Simulation summary

PBEsol predicts that orthorhombic Ru5Ni3 [Pmm2, orthorhombic] (-3.6% (001) biaxial strain, out-of-plane dimension fixed) has a N(E) within ~0.2 eV of E_F of 1.076 states/eV per atom, a strain energy per atom of 79.05 meV/atom and an avg. in-plane stress (+ = tension) of -30.98 GPa.
PBEsol predicts that orthorhombic CsAuTe [Pmma, orthorhombic] ((001) biaxial strain, ε = -3.6%) has a b-axis lattice constant of 5.194 Å, a c-axis length of 7.509 Å, a ρ_calc of 6.821 g cm⁻³, a mean nearest-neighbor separation of 2.984 Å and a strain perpendicular to the (001) plane of 3.635 %. In experiments on CsAuTe (Pmma), a = 6.211, b = 5.327, c = 7.172 Å (diffraction, on the paper's own axes).
PET-OMAD-S+D3(BJ) (machine-learned potential) gives trigonal Zn2PCl [P3m1, trigonal] ((0001) biaxial strain, ε = +1.5%) a strain energy per atom of 4.404 meV/atom and an avg. in-plane stress (+ = tension) of 2.193 GPa.
PBE predicts that a sheet of CuGaSSe (remark: doubtful) has a vacuum work function of 5.26 eV.
PBEsol predicts that orthorhombic NaNb2O5 [Cmmm, orthorhombic] has a ΔE_f of -2.56 eV/atom.
revTPSS predicts that rhombohedral AgBiSe2 (silver bismuth selenide) [R-3m, rhombohedral] has an atomic volume of 32.3 Å³/atom. Experimentally, AgBiSe2 (P-3m1) has a volume of 24.80 Å³/atom (diffraction).
MACE-MPA-0+D3(BJ) (machine-learned potential) predicts that YScAlN3 [Imm2] has a ΔE_f of -1.59 eV/atom.
rVV10 gives monoclinic MnI2 (manganese(II) iodide) [C2/m, monoclinic] a G_Hill of 11.12 GPa, a Hill-averaged Young's modulus of 28.59 GPa, a maximum local spin moment of 4.396 μB and a Hill-averaged Poisson ratio of 0.285. Experiment gives MnI2 (hexagonal, P-3m1) an ordered moment of 4.6 μB (for Mn, neutron diffraction).
PBE gives orthorhombic Hf4Ti4Si5 [Cmmm, orthorhombic] ((001) biaxial strain, ε = -1.5%) an atomic volume of 18.2 Å³/atom.
r2SCAN gives hexagonal WP (tungsten phosphide) [P-6m2, hexagonal] (at 10 gigapascals) a N(E) within ~0.2 eV of E_F of 0.339 states/eV per atom and a Fermi velocity averaged over the Fermi surface of 7.402 10⁵ m/s.
PBEsol gives orthorhombic CaMgAsBr [Pmm2, orthorhombic] a transverse acoustic velocity v_T in polycrystalline form of 1.276 km s⁻¹ and a Debye temperature derived from elastic moduli of 136.0 K.
PBE predicts that orthorhombic LuTaO4 (lutetium tantalate) [Cmmm, orthorhombic] (remark: doubtful: it includes the strain energy of another functional's geometry) has a ΔE_f of -3.10 eV/atom.